C5H6O2S3Se (P21/c): calculated and measured properties

Volume. Calculations give 11.97 Å³/atom with r2SCAN+rVV10. Experiment gives 12.50 Å³/atom (diffraction).